DFT results

[PBE+D3] Sn2GeSi3N8 in Pm, -1.2% uniaxial strain along [001]: electron effective mass = 0.33 m_e
[PBEsol] monoclinic Nb₂O₅ in P2/m, under uniaxial strain of -2% in the [010] direction: volume = 13.6 Å³/atom [measured: unstrained Nb2O5 (C2/c): volume = 11.91 Å³/atom (diffraction)]
[GFN1-xTB (tight binding)] tetragonal ordered InP₀.₅As₀.₅ in P4̄m2, under uniaxial strain of +1% in the [001] direction (remark: without LO-TO splitting): highest zone-center phonon = 325 cm-1
[PBE] Sn₃PbS₂Se₂, 2D form (remark: doubtful): electron affinity = 3.06 eV